Computed values

At the DFT (PBEsol) level, orthorhombic Ca2La2Zn (space group #63) shows an enthalpy of formation of -0.03 eV per atom.
At the PET-OMAD-S (machine-learned potential) level, trigonal Cs2ZrCl6 (space group #164) shows a C44 of 4.38 GPa, a Poisson's ratio ν_H in the Hill approximation of 0.278, a speed of sound (longitudinal, polycrystalline) of 2.526 km s⁻¹, an aggregate shear-wave velocity V_S of 1.402 km s⁻¹ and a Debye temperature from elastic constants of 149.5 K.
According to DFT (PBEsol), hexagonal TaN (space group #194) has a density of electronic states g(E) within roughly 0.4 eV on either side of the Fermi level of 0.180 states/eV per atom and a max. Γ phonon freq. (computed cell) of 673.8 cm⁻¹.
At the DFT (r2SCAN) level, tetragonal YScNb2Ge2 (space group #99) shows a volume of 20.2 Å³/atom.
According to DFT (PBEsol), tetragonal YRu2In2C (space group #123) (remark: without LO-TO splitting) has an ω_max(Γ) of 418 cm⁻¹.
According to DFT (r2SCAN), rhombohedral ordered MgSn0.5Ge0.5O3 (space group #146) has a lattice parameter a of 5.115 Å, a lattice parameter c of 13.85 Å, a D_calc of 5.333 g/cm³ and a mean nearest-neighbour distance of 1.950 Å.
According to TM, tetragonal NaBaAgGeSe4 (space group #82) (on the lattice of NaBaAgSnSe4) has a computed band gap E_g of 1.14 eV.
At the hybrid DFT (HSE06) level, trigonal In3GaAl2P6 (space group #156) shows a computed band gap E_g of 1.72 eV.
According to HISS, rhombohedral HfMo4 (space group #166) has a lowest zone-center optical phonon frequency (negative if imaginary) of 171.2 cm⁻¹.
According to DFT (r2SCAN), Ti3InN (space group Cmmm) has a density of electronic states g(E) within roughly 0.2 eV on either side of the Fermi level of 0.708 states/eV per atom.
At the DFT (PBEsol) level, ZnSe (+0.75% uniaxial strain along [110]) shows a volume of 22.4 Å³/atom. Experiment gives unstrained ZnSe (F-43m) a volume of 22.76 Å³/atom (diffraction).
According to rev-vdW-DF2, orthorhombic ordered Sn0.1Ge0.3Si0.6 (space group #44) (remark: doubtful: it includes the strain energy of another functional's geometry) has an enthalpy of formation of 0.06 eV per atom.
According to vdW-DF3-opt2, tetragonal NaAgZnSnS4 (space group #82) has a volume of 23.7 Å³/atom.
At the SevenNet-l3i5 (machine-learned potential) level, CaFe2O4-type SrY2O4 shows a volume of 15.0 Å³/atom. In the lab, it shows a volume of 14.58 Å³/atom (diffraction).
At the HISS level, hexagonal Sc2PBi (space group #194) (+1% biaxial strain in the (11-20) plane) shows a volume of 22.8 Å³/atom.
According to TM, HfSn2S3Se3 (space group P3m1) has an effective mass of electrons of 0.45 m_0.
At the DFT (r2SCAN) level, tetragonal Ag2CdGeS4 (space group #82) shows a D_calc of 4.762 g/cm³, a mean nearest-neighbour distance of 2.354 Å, a lattice parameter a of 5.796 Å, a lattice parameter c of 10.98 Å and a mean bond length between the Cd site and its 4 nearest neighbours of 2.539 Å. Experiment gives Ag2CdGeS4 (orthorhombic) a density of 4.8334 g/cm³ (calculated from X-ray cell).
At the MS1 level, Hf2WSb (space group P4/mmm) shows an enthalpy of formation of -0.22 eV per atom.
At the hybrid DFT (HSE06) level, cubic Cu3SbS4 (space group #215) shows a lowest zone-center optical phonon frequency (negative if imaginary) of 65.97 cm⁻¹.
At the r2SCAN+rVV10 level, monoclinic Ti2MoZr6N3 (space group #12) shows a density of electronic states g(E) within roughly 0.4 eV on either side of the Fermi level of 0.700 states/eV per atom.
At the DFT (r2SCAN) level, tetragonal RuRhPt2 (space group #123) shows a Debye temperature from elastic constants of 382.4 K.
According to DFT (PBEsol), Co3Ag2Ni (space group C2/m) has a lowest zone-center optical phonon frequency (negative if imaginary) of 96.52 cm⁻¹.
At the vdW-DF2 level, orthorhombic In3SbTe2 (space group #71) (at 1.5 GPa) shows a density of electronic states g(E) within roughly 0.2 eV on either side of the Fermi level of 0.376 states/eV per atom.
According to LAK, rhombohedral ordered Si0.5Sn0.5 (space group #166) (+1% uniaxial strain along [0001]) has a volume of 28.4 Å³/atom.
At the AM05 level, trigonal NaLiZrF6 (space group #149) (remark: doubtful) shows a harmonic mean of the directional hole effective masses of 6.823 m_0.
At the r2SCAN+D4 level, GaS (space group R3m) (+1.5% biaxial strain in the (0001) plane) shows a volume of 21.9 Å³/atom. When unstrained GaS (P63/mmc) is measured, the volume is 21.57 Å³/atom (diffraction).
At the MGGAC level, cubic Ca4Po3S (space group #221) shows an effective mass of electrons of 0.37 m_0.
According to DD-RSH-CAM, tetragonal Ag2PbSiTe4 (space group #121) (on the lattice of Ag2CdSiTe4) has a computed band gap E_g of 0.64 eV.
According to hybrid DFT (HSE06), cubic Mg2AlNbO6 (space group #225) has a D_calc of 4.101 g/cm³, a mean nearest-neighbour distance of 2.013 Å, a lattice parameter a of 7.538 Å and a mean Mg–neighbor distance (12 nearest neighbors) of 2.666 Å.
According to DFT (r2SCAN), tetragonal ScTaO4 (space group #119) (remark: doubtful) has an effective mass of electrons of 0.52 m_0.
At the r2SCAN+SOC level, ZnPbF6 (space group R-3) shows an enthalpy of formation of -2.25 eV per atom.
At the DFT-LDA level, cubic Zn2Ge (space group #225) shows a lowest zone-center optical phonon frequency (negative if imaginary) of 130.7 cm⁻¹.